First-principles data

When CuTa₃W₂ [No. 123] is calculated with HSEsol, the electronic density of states near the Fermi level (within about 0.2 eV) is 0.756 states/eV per atom.
We ran EAM (force field) on CuMg₂Zr [No. 139] (remark: without LO-TO splitting) and found that its highest-frequency Γ mode without LO–TO splitting is 325 cm^-1.
We ran HSE06 on GaHf₄Si [No. 97] and found that its calculated bandgap energy is 0.00 eV.
We ran r²SCAN on AsSe₃Tl₃ [No. 160] and found that its average volume per atom is 30.1 Å3/atom. In the lab, AsSe3Tl3 (R3m) shows a volume of 28.50 Å³/atom (diffraction).
When Al2CS [I-42d] is calculated with r²SCAN, the lattice parameter a is 5.009 Å, the cell parameter along the c axis is 9.676 Å, the calculated density is 2.682 g cm⁻³ and the average nearest-neighbor distance is 2.059 Å.
We ran r2SCAN+SOC on NbTa2Mo3 [Amm2] (on the lattice of NbW2Mo3) and found that its electronic density of states near the Fermi level (within about 0.2 eV) is 0.598 states/eV per atom.
We ran r²SCAN on Fe6BGe2 [P-62m] and found that its E_f is -0.10 eV per atom.
We ran MS0 on In2Te [Cmcm] (+2% biaxial strain in the (100) plane) and found that its average volume per atom is 30.7 Å3/atom.
When rhombohedral ErFO is calculated with HSE06, the magnetization M is 1.00 Bohr magnetons per atom.
We ran r²SCAN on Al₂B₅N₆P [No. 160] (+1.5% biaxial strain in the (0001) plane) and found that its calculated bandgap energy is 0.16 eV.
We ran PBEsol on BaMgAl3 [I-4m2] and found that its softest optical mode frequency at q = 0 (negative if unstable) is 107.1 cm^-1.
We ran HSE12s on Cu₃Nb₂Ni₃Ru₃Ta [No. 2] and found that its average volume per atom is 13.1 Å3/atom.
When MgZn3Se4 [Pm] (on the lattice of MgZn3S4) is calculated with r²SCAN, the total (electronic + ionic) dielectric constant is 7.5.
When BeCu2SnSeS3 [P1] is calculated with HSE06, the calculated density is 4.617 g cm⁻³, the average nearest-neighbor distance is 2.224 Å, the lattice parameter a is 5.396 Å, the b-axis length is 5.425 Å, the cell parameter along the c axis is 6.501 Å and the average bond length from Se to its 4 closest atoms is 2.418 Å.
When B₄Ga₃P₇ [No. 160] is calculated with r²SCAN, the calculated density is 3.667 g cm⁻³, the average nearest-neighbor distance is 2.062 Å, the lattice parameter a is 3.480 Å, the cell parameter along the c axis is 60.80 Å and the average P-site bond length (4 nearest neighbors) is 2.150 Å.
When CaMg₂NSb [No. 123] is calculated with PBEsol, the bulk modulus is 73 GPa.